{"compound": "Ca2NiPtO6", "space_group": "P-3m1", "method": "LDA+U", "mean electron mass [m_e]": 1.07}
{"compound": "Ti2NiAl2", "space_group": "R3m", "method": "SevenNet-0 (machine-learned potential)", "remark": "without LO-TO splitting", "top optical phonon [cm-1]": 307}
{"compound": "PCl2", "space_group": "P-1", "method": "PBE0", "theoretical smallest direct gap [eV]": 4.291}
{"compound": "BaHgSn", "space_group": "P63/mmc", "method": "DFT (r2SCAN)", "lattice constant a [Å]": 4.949, "lattice constant c [Å]": 9.676, "density [g/cm³]": 7.390, "mean distance to the nearest neighbour [Å]": 3.153, "measured": "a = 4.862, c = 9.721 Å (diffraction)"}
{"compound": "LaSe2", "space_group": "P4/nmm", "method": "HSEsol", "theoretical band gap [eV]": 0.00, "measured": "LaSe2 (P21/c): band gap 1.06 eV (film, optical transmission)"}
{"compound": "Gd2Co2B3C", "space_group": "P1", "system": "at 6 GPa", "method": "DFT-PBEsol", "net moment [μB/atom]": 1.73}
{"compound": "Cs2SnO2", "space_group": "P-1", "system": "on the lattice of Cs2PbO2", "method": "hybrid DFT (HSE06)", "theoretical band gap [eV]": 2.30}
{"compound": "Ta4RhFe3", "space_group": "P4/mmm", "system": "[100]–[001] shear strain: +2.25%", "method": "hybrid DFT (HSE06)", "remark": "doubtful", "energy relative to the unstrained cell [meV/atom]": -3.897, "shear stress [GPa]": -0.553}
{"compound": "Mn2AlGaN", "space_group": "P4/mmm", "method": "r2SCAN-L", "density of states within about 0.2 eV of the Fermi level [states/eV per atom]": 0.536, "spin polarisation near the Fermi level [%]": -22.17, "largest spin moment on one atom [μB]": 2.626}
{"compound": "double perovskite Sr2AlTaO6", "space_group": "Fm-3m", "system": "-1% uniaxial strain along [110]", "method": "DFT-PBEsol", "onset of strong absorption (10 per μm) [eV]": 4.427, "reflectance at 589 nm [%]": 13.78, "refractive index at 589 nm": 2.181, "extinction coefficient at 589 nm": 0.000, "refractive index at 193 nm": 1.994, "extinction coefficient at 193 nm": 0.561}
{"compound": "RbCrTeO6", "space_group": "P312", "system": "at 5 GPa", "method": "hybrid DFT (HSE06)", "lattice constant a [Å]": 5.047, "lattice constant c [Å]": 5.861, "density [g/cm³]": 4.638, "mean distance to the nearest neighbour [Å]": 1.952}
{"compound": "MgZrRuRh", "space_group": "P-42m", "method": "BEEF-vdW", "density of states within about 0.4 eV of the Fermi level [states/eV per atom]": 0.518}
{"compound": "CrFeCo4Al2", "space_group": "R-3m", "method": "MACE-MPA-0 (machine-learned potential)", "volume [Å³/atom]": 11.6}
{"compound": "VW5Sn2", "space_group": "P-4m2", "method": "MACE-MPA-0 (machine-learned potential)", "bulk modulus [GPa]": 281}
{"compound": "Co4Ga3Sn", "space_group": "P4/mmm", "system": "+1.5% uniaxial strain along [100], other dimensions held", "method": "DFT (r2SCAN)", "density of states within about 0.2 eV of the Fermi level [states/eV per atom]": 0.597, "energy relative to the unstrained cell [meV/atom]": 2.200, "uniaxial stress, positive in tension [GPa]": 3.964}
{"compound": "orthorhombic CrI2", "method": "HSE06+D3", "shear modulus (Hill average) [GPa]": 7.06, "Young's modulus (Hill average) [GPa]": 17.74, "largest spin moment on one atom [μB]": 3.788, "Poisson's ratio (Hill average)": 0.257, "measured": "ordered moment 2.95 μB (for Cr, 8 K, time-of-flight neutron powder diffraction)"}